With PET-OMat-S (machine-learned potential), we obtain for LiZn [Pm-3m, No. 221] a shear modulus (Hill average) of 18.07 GPa, a Young's modulus (Hill average) of 46.27 GPa, an elastic constant C11 of 40.29 GPa, an elastic constant C12 of 32.36 GPa, an elastic constant C13 of 32.47 GPa and an elastic constant C33 of 40.35 GPa.

With DFT (LDA), we obtain for In2SeS [Pm, No. 6] (Pm order with 61% unlike pairs) a computed band gap of 0.3 eV.

With DFT-PBEsol, we obtain for NiZnGe2 [P-3m1] a density of 7.231 g/cm³, a mean distance to the nearest neighbour of 2.411 Å, a lattice constant a of 3.827 Å, a lattice constant c of 4.877 Å and a mean distance from the Ge site to its 6 nearest neighbours of 2.535 Å.

Calculations on Cu3ZnSSe3 [Pm, No. 6] with DFT-PBE yield a density of 5.252 g/cm³, a mean distance to the nearest neighbour of 2.338 Å, a lattice constant a of 6.519 Å, a lattice constant b of 3.843 Å, a lattice constant c of 6.626 Å and a β of the conventional cell of 90.02 °.

With PBE+D3(BJ), we obtain for TiSSe [P3m1, No. 156] an elastic constant C13 of 14.57 GPa, an elastic constant C33 of 51.50 GPa and an elastic constant C44 of 19.68 GPa.

Calculations on FeCo3PtNi3 [Pmm2, No. 25] (+2.4% uniaxial strain along [010]) with DFT-PBEsol yield a volume of 11 Å³ per atom.

Calculations on HfTiO4 [I-4m2, No. 119] (at 10 GPa) with SevenNet-0 (machine-learned potential) (remark: without LO-TO splitting) yield a top optical phonon of 676 cm⁻¹.

With DFT-PBEsol, we obtain for YAlGa2N4 [I-4, No. 82] (+1.6% uniaxial strain along [001], other dimensions held) a mean electron mass of 0.25 electron masses.

With PBE+D4, we obtain for In6GaAlN8 [P3m1, No. 156] (-1.5% uniaxial strain along [0001]) a mean electron mass of 0.06 electron masses.

Calculations on a two-dimensional structure of BiSb3Se3Te3 (+2% uniaxial strain in its plane, at right angles to a shortest lattice vector) with DFT-PBEsol yield an energy relative to the unstrained cell of 2.023 meV/atom and a uniaxial stress, positive in tension of 1.092 N/m.

With PBE0, we obtain for Sc5InN6 [P4/mmm, No. 123] a computed smallest direct gap of 1.868 eV.

Calculations on stishovite (SiO2) [P42/mnm] with DFT (LDA) yield a computed band gap of 5.0 eV. Experimentally, SiO2 (P42/mnm) has an optical gap of 8.75 eV (single crystal, 290 K, optical absorption threshold).

With DFT-PBEsol, we obtain for Ti4PdPt3Sn4 [P-43m, No. 215] (remark: without LO-TO splitting) a top optical phonon of 261 cm⁻¹.

Calculations on CoNi3SiV3 [Pm, No. 6] with MACE-MPA-0 (machine-learned potential) yield a bulk modulus of 187 GPa.

With DFT-PBE, we obtain for InGa2P3 [P3m1, No. 156] (on the lattice of InGa2As3) a shear modulus (Hill average) of 34.71 GPa, a Young's modulus (Hill average) of 77.74 GPa, an elastic constant C11 of 82.29 GPa, an elastic constant C12 of 13.13 GPa, an elastic constant C13 of 6.16 GPa and an elastic constant C33 of 91.17 GPa.

With DFT (LDA), we obtain for a two-dimensional structure of BiOI (+2% uniaxial strain along a shortest lattice vector) an energy relative to the unstrained cell of 2.578 meV/atom and a uniaxial stress, positive in tension of 1.579 N/m.